Calculated properties

Formula; Symmetry; System; Method; V/N [Å³ per atom]; measured
K4CuBr5; R3m, #160; -; HSE06; 44; -
Mg9Te2SeC9; P-62m, #189; -; PBEsol; 15; -
BaAgN; C2/c; +2.4% uniaxial strain along [010]; r2SCAN; 23; -
Na2HI; P4/mmm, #123; -; PET-MAD-S 1.6+D3(BJ) (machine-learned potential); 27; -
Hg2Zn5S4Se3; R3m, #160; -; Stillinger-Weber (force field); 23; -
Li3WO3H3; R3, #146; -; HSE06; 10; -
Pt7Cu; Fm-3m, #225; -; PET-OMat-S (machine-learned potential); 15; volume 14.77 Å³/atom (diffraction)
SnCd3STe3; P3m1, #156; biaxially strained by -1.6% in the (11-20) plane; MS0; 33; -